Compound & Space group & Case & Functional & Remark & Result & lab value \\
\hline
Au3In4Sn2 & P-3m1 & neutral Sn vacancy, 36-atom cell, from the pure elements & PET-OMat-S (machine-learned potential) & - & formation energy 0.57 eV & - \\
NbPtS2Se2 & Pm & sheet, 2 layers & PBEsol & - & density of states within about 0.2 eV of the Fermi level 0.535 states/eV per atom & - \\
D03 Ta$_{3}$W & - & (110) facet, 4.6 Å thick layer & PBEsol & - & work function 4.66 eV & - \\
Sc$_{6}$SiSe$_{3}$S$_{2}$ & C2/m & (010) facet, 11.2 Å thick layer & PBEsol & - & density of states within about 0.2 eV of the Fermi level 0.579 states/eV per atom & - \\
Ba2PoMnO6 & Fm-3m & - & r2SCAN & not the ground state & lattice constant a 8.268 Å; density 7.458 g/cm³; mean distance to the nearest neighbour 2.159 Å; shortest distance between two atoms 1.933 Å & - \\
Cd$_{3}$S$_{2}$Te & Fdd2 & point defect I$_{\mathrm{Te}}$, 1 out of 4 & HSE06 & - & calculated widest gap near the Fermi level 1.357 eV; calculated gap between filled and empty levels 0.000 eV & - \\
ZrMo$_{3}$S$_{8}$ & P$\bar{6}$m2 & point defect In$_{\mathrm{Mo}}$ (site 2 of 2), 1 out of 9 & rVV10 & - & density of states within about 0.4 eV of the Fermi level 0.288 states/eV per atom & - \\
La2RhSn4 & Amm2 & (010) surface, 4.6 Å film & PBEsol & - & surface energy 1.02 J/m2 & - \\
BaSeS & Cc & - & optB88-vdW & doubtful & hole mass (harmonic mean over directions) 1.449 m_e & - \\
CdSnCl6 & R-3 & neutral Sn interstitial, 32-atom cell & r2SCAN & doubtful: the result may have an error that comes from the set-up or the analysis & largest shift of a host atom 2.668 Å & - \\
CaPd$_{4}$Zn$_{2}$ & I4/mmm & - & PET-OMAD-S (machine-learned potential) & - & bulk modulus 123 GPa & - \\
TiCo & Pm-3m & Ir substituting for Co, 1 in 16 & PBEsol & - & density of states within about 0.4 eV of the Fermi level 1.112 states/eV per atom; spin polarisation near the Fermi level 12.78 %; net spin moment of the cell 11.67 μB; largest spin moment on one atom 0.937 μB & - \\
Ag$_{2}$Al$_{3}$ & C2/m & - & r2SCAN & - & density of states within about 0.4 eV of the Fermi level 0.313 states/eV per atom & - \\
barium zinc oxysulfide (BaZnOS) & Pca2$_{1}$ & - & HSE06 & - & calculated band gap 3.06 eV & BaZnOS (Cmcm): optical gap 3.9 eV (give or take 0.3, at an unstated temperature, by diffuse-reflectance spectroscopy) \\
CaMnF$_{6}$ & R$\bar{3}$ & point defect Cu$_{\mathrm{Ca}}$, 1 out of 4 & LDA & - & calculated widest gap near the Fermi level 1.591 eV; calculated gap between filled and empty levels 0.000 eV & - \\
SrAuP & I$\bar{4}$m2 & point defect O$_{\mathrm{i}}^{0}$, 30 atoms/cell & r2SCAN & - & density of states within about 0.4 eV of the Fermi level 0.149 states/eV per atom & - \\
Ba$_{2}$Ir$_{2}$BGe$_{2}$ & C2/m & point defect B$_{\mathrm{Ir}}^{0}$, 28-atom supercell, referenced to the pure elements & r2SCAN+SOC & doubtful: it includes the strain energy of another functional's geometry & formation energy 2.27 eV & - \\
ζ′-Au$_{5}$Sn & - & point defect Y$_{\mathrm{Au}}$ (next to 10 Au and 2 Sn), 1 out of 20 & PBEsol & doubtful & substitution energy -2.18 eV & - \\
SrPb$_{2}$Ti$_{3}$O$_{9}$ & Pm & point defect v$_{\mathrm{Ti}}^{0}$ (site 2 of 3), 30-atom supercell, referenced to the pure elements & r2SCAN+rVV10 & - & formation energy 12.53 eV & - \\
Co$_{4}$AgSe$_{8}$ & I$\bar{4}$m2 & point defect v$_{\mathrm{Se}}^{0}$ (3-fold site), 26-atom supercell, referenced to the pure elements & HSE06 & doubtful: it includes the strain energy of another functional's geometry & formation energy 1.47 eV & - \\
Ba$_{2}$Sr$_{4}$Bi$_{3}$O$_{2}$ & I4/mmm & (101) facet, 14.9 Å thick layer & r2SCAN & - & mean distance to the nearest neighbour 2.796 Å; distance between the film's outermost nuclei 14.10 Å; shortest distance between two atoms 2.455 Å & - \\
CrPt$_{4}$ & I4/m & - & PBEsol & - & magnetic moment 0.23 μB/atom & - \\
In3NAsSb & Cm & (010) surface, 8.2 Å film & HSE06 & - & ionization potential 5.26 eV & - \\
scheelite-type strontium molybdate & - & point defect Mg$_{\mathrm{Mo}}$, 1 out of 4 & SCAN+rVV10 & - & net spin moment of the cell 4 μB; largest spin moment on one atom 0.730 μB & - \\
Na$_{2}$NbF$_{6}$ & P4$_{2}$/mnm & point defect Sn$_{\mathrm{Nb}}$, 1 out of 4 & PBEsol & - & density of states within about 0.4 eV of the Fermi level 0.740 states/eV per atom & - \\
SrNiGe$_{2}$ & P2/m & point defect v$_{\mathrm{Ge}}^{0}$ (site 3 of 3), 32-atom supercell, referenced to the pure elements & r2SCAN+rVV10 & - & formation energy 1.93 eV & - \\
La$_{2}$Cd$_{2}$PSbO$_{2}$ & P4mm & point defect F$_{\mathrm{O}}$, 1 out of 8 & r2SCAN & - & lattice constant a 4.284 Å; lattice constant c 9.358 Å; mean distance from the doped site to its 4 nearest neighbours 2.548 Å; change in volume per atom -0.230 % & - \\
Bi2S3O12 & C2/c & Sb substituting for Bi, 1 in 4 & r2SCAN+D3(BJ)-ATM & doubtful: the cell isn't fully relaxed & substitution energy 0.88 eV & - \\
V$_{5}$Sb$_{4}$ & I4/m & (110) facet, 20.7 Å thick layer & r2SCAN & - & density of states within about 0.2 eV of the Fermi level 0.672 states/eV per atom & - \\
Al$_{2}$SiSe & I$\bar{4}$2d & (110) facet, 4.0 Å thick layer & HSE06 & - & calculated smallest direct gap 2.067 eV & - \\
ScTiP & P4/nmm & (101) facet, 13.1 Å thick layer & HSE06 & doubtful: it includes the strain energy of another functional's geometry & surface energy 2.22 J/m2 & - \\
Li$_{2}$PdZnO$_{4}$ & P2/m & - & LDA & - & electron effective mass 1.41 m_e & - \\